Calculated properties

Task: estimate the LDA result for GaAl2As3 (space group C222) (remark: without LO-TO splitting).
Answer: ω<sub>max</sub>(Γ) 383 1/cm

Task: estimate the PBEsol result for Hf<sub>4</sub>Nb<sub>4</sub>Ni<sub>3</sub>Pd (space group I4mm).
Answer: formation energy per atom -0.26 eV per atom

Q: What does r2SCANh give for Hg3Zn3S4Te2 (space group Cm)?
A: The volume per atom is 25.5 Å^3/atom.

Task: estimate the LDA result for Fe<sub>3</sub>GaSi<sub>2</sub> (space group P6/mmm) (ε<sub>biax</sub> = -1.6% in the (0001) plane).
Answer: total magnetic moment per atom 0.00 μB/atom

Task: estimate the r2SCAN result for HgMg<sub>3</sub>Se<sub>4</sub> (space group Amm2).
Answer: D<sub>calc</sub> 4.522 g/cm3, mean NN distance 2.586 Å, unit cell dimension a 4.262 Å, lattice constant b 8.495 Å, unit-cell parameter c 11.96 Å and mean separation ⟨d⟩ between selenium and its 4 closest neighbors 2.601 Å

Q: What does r2SCAN give for Al<sub>5</sub>P<sub>2</sub>AsSb<sub>2</sub> (space group R3m) (ε<sub>biax</sub> = -3% in the (0001) plane)?
A: The unit cell dimension a is 3.972 Å, the unit-cell parameter c is 51.13 Å, the D<sub>calc</sub> is 3.675 g/cm3, the mean NN distance is 2.440 Å, the shortest Al–neighbor distance in the first coordination shell is 2.368 Å and the maximum distance from Al to its first-shell neighbors is 2.650 Å.

Task: estimate the PBEsol result for molybdenum diarsenide (space group C2/m) (+2.25% [001]/[010] shear strain).
Answer: lowest optical phonon frequency at Γ (imaginary shown as negative) 138.7 1/cm

Task: estimate the r2SCAN result for MgZnCd2Te4 (space group Cm) (+3% biaxial strain in the (010) plane, other dimensions held) (remark: doubtful).
Answer: mean high-frequency relative permittivity 6.952 and n<sub>∞</sub> (orientational average) 2.637

Task: estimate the r2SCAN result for TiVZn<sub>4</sub> (space group F-43m) (remark: not the ground state).
Answer: N(E) within ~0.2 eV of E<sub>F</sub> 0.485 states/eV per atom, spin polarization near the Fermi level -52.96 % and maximum local spin moment 2.654 μB

Task: estimate the MACE-MPA-0 (machine-learned potential) result for Nb<sub>5</sub>Ga (space group P2/m) (under uniaxial strain of -0.75% in the [100] direction).
Answer: volume per atom 17.6 Å^3/atom

Q: What does r2SCAN give for V<sub>4</sub>W (space group R-3m) (at 12 gigapascals)?
A: The unit cell dimension a is 4.201 Å, the unit-cell parameter c is 12.85 Å, the D<sub>calc</sub> is 9.830 g/cm3, the mean NN distance is 2.543 Å and the ⟨d<sub>NN</sub>⟩ (W site, 8-fold coordination) is 2.572 Å.

Task: estimate the PBEsol result for Ta<sub>3</sub>W<sub>6</sub>Ti<sub>2</sub>Nb (space group Immm).
Answer: volume per atom 16.2 Å^3/atom

Task: estimate the PET-OMat-S (machine-learned potential) result for Hf2MgN (space group Cmcm) (remark: without LO-TO splitting).
Answer: ω<sub>max</sub>(Γ) 530 1/cm

Q: What does HSEsol give for Mg<sub>2</sub>HgZn<sub>2</sub>S<sub>5</sub> (space group I-4m2) (at 1.5 gigapascals)?
A: The calculated bandgap is 2.52 eV.

Task: estimate the WC result for CuSnBi (space group P6<sub>3</sub>mc).
Answer: volume per atom 24.0 Å^3/atom

Task: estimate the PBEsol result for half-Heusler TiIrAs (ε<sub>biax</sub> = +1% in the (001) plane).
Answer: elastic strain energy 2.182 meV/atom and avg. in-plane stress (+ = tension) 2.114 GPa

Q: What does r2SCAN give for AgAu2TeSe3I (space group Cm)?
A: The shortest Au–neighbor distance in the first coordination shell is 2.461 Å and the maximum distance from Au to its first-shell neighbors is 3.360 Å.

Task: estimate the HSE06 result for Cu<sub>2</sub>Al<sub>2</sub>SSe<sub>3</sub> (space group C2).
Answer: calculated bandgap 2.46 eV

Q: What does HSE06 give for Al<sub>2</sub>PSb (space group Pmn2<sub>1</sub>)?
A: The calculated bandgap is 1.13 eV.

Task: estimate the HISS result for full-Heusler HfCo<sub>2</sub>Sn (remark: without LO-TO splitting).
Answer: ω<sub>max</sub>(Γ) 207 1/cm

Task: estimate the LAK result for CoNi<sub>2</sub>In<sub>3</sub> (space group P4/mmm) (remark: doubtful: it includes the strain energy of another functional's geometry).
Answer: formation energy per atom 0.07 eV per atom

Q: What does r2SCAN give for ZnSnPAs (space group I212121)?
A: The volume per atom is 23.9 Å^3/atom.

Q: What does WC give for La5YMo2O12 (space group P1) (remark: not the ground state; doubtful: it includes the strain energy of another functional's geometry)?
A: The formation energy per atom is -3.13 eV per atom.

Task: estimate the HSE06 result for BaRh<sub>3</sub>B<sub>2</sub> (space group P6/mmm) ((0001) biaxial strain, ε<sub>∥</sub> = +2%, ε<sub>⊥</sub> = 0).
Answer: N(E) within ~0.2 eV of E<sub>F</sub> 0.231 states/eV per atom, elastic strain energy 15.37 meV/atom and avg. in-plane stress (+ = tension) 8.514 GPa

Task: estimate the r2SCAN+D3(BJ) result for Y<sub>2</sub>ZrScP<sub>2</sub> (space group Immm) (ε<sub>biax</sub> = +0.8% in the (001) plane).
Answer: N(E) within ~0.2 eV of E<sub>F</sub> 1.051 states/eV per atom, elastic strain energy 1.421 meV/atom and avg. in-plane stress (+ = tension) 1.403 GPa

Q: What does PBEsol give for BaAl<sub>2</sub>Se<sub>2</sub>Te<sub>2</sub> (space group Cccm) ([100] axis strained by +2%, remaining dimensions unchanged)?
A: The elastic strain energy is 2.722 meV/atom and the σ<sub>uniaxial</sub> (tensile > 0) is 1.376 GPa.

In experiments on MgWO4 (wolframite, monoclinic, P2/c), the band gap is 4.06 eV.
Q: What does HSE12 give for MgWO4 (space group C2/c)?
A: The calculated bandgap is 5.81 eV.

Q: What does r2SCAN give for TaNb5As2P4 (space group Imm2) (-3% biaxial strain in the (001) plane, other dimensions held) (remark: without LO-TO splitting)?
A: The ω<sub>max</sub>(Γ) is 416 1/cm.

Task: estimate the PBEsol result for VPd<sub>2</sub> (space group Immm).
Answer: calculated bandgap 0.00 eV

Task: estimate the r2SCAN+SOC result for Al<sub>3</sub>GaN<sub>2</sub>AsP (space group Cm) (remark: doubtful: it includes the strain energy of another functional's geometry).
Answer: alloy formation enthalpy from the Cmm2 parent compounds Al<sub>3</sub>GaN<sub>2</sub>As<sub>2</sub> and Al<sub>3</sub>GaN<sub>2</sub>P<sub>2</sub> 4.163 meV/atom

Task: estimate the HSE06 result for KNa<sub>3</sub>C<sub>4</sub>N<sub>4</sub> (space group Fmm2).
Answer: calculated bandgap 6.81 eV

Q: What does HSE12 give for ZrRhPdAg (space group Pmmm)?
A: The calculated bandgap is 0.00 eV.